Calculated properties

GW (G₀W₀@PBE) run on monoclinic GaAlSe3 in Cc, no. 9 finished: computed energy band gap = 2.6 eV
HSE06 hybrid DFT run on Pd2TeSe2S, freestanding sheet (remark: doubtful: the step to a band edge, which was taken from another method's bands, may not hold here) finished: computed energy band gap = 1.9 eV
DFT-LDA run on orthorhombic Hf2ZrMoPb2 in Immm, no. 71 finished: computed energy band gap = 0.0 eV
DFT (PBEsol) run on cubic Sn4SeS3 in Pm-3m, no. 221 finished: computed energy band gap = 0.0 eV; vs experiment: SnS0.75Se0.25 (alloy, orthorhombic, Pnma): smallest direct gap = 1.2 eV (film, UV-Vis transmission)
DFT-LDA run on hexagonal As2Si3O9 in P63/m, no. 176 finished: computed energy band gap = 4.6 eV
r2SCAN meta-GGA run on Pt2GeSi, (001) thin film, about 11 Å thick (on the ordered crystal's own axes), with Pb for the outermost Si finished: computed energy band gap = 0.0 eV
HSE06 hybrid DFT run on rhombohedral BiSbSe2Te in R3m, no. 160, freestanding sheet, 3 layers finished: computed energy band gap = 0.8 eV; vs experiment: bulk BiSbSe2Te (phase not stated): band gap = 0.3 eV (single crystal, approximate, bulk gap of topological insulator)
DFT (PBE) run on orthorhombic vanadium monosulfide (VS) in Pnma, no. 62, (100) surface plane, 8.8 Å film finished: computed energy band gap = 0.0 eV
DFT (PBEsol) run on orthorhombic diruthenium phosphide (Ru2P) in Pnma, no. 62, (010) surface plane, 7.7 Å film finished: computed energy band gap = 0.0 eV
HSE06 hybrid DFT run on Mg2Cd2ZnHgTe6 in C2 finished: computed energy band gap = 1.9 eV
DFT (PBE) run on monoclinic Sc2GeSiO7 in Cm, no. 8 finished: computed energy band gap = 4.4 eV
WC run on tetragonal BaCu2PAs (100) surface in I4mm, no. 107, 8.2 Å film finished: computed energy band gap = 0.0 eV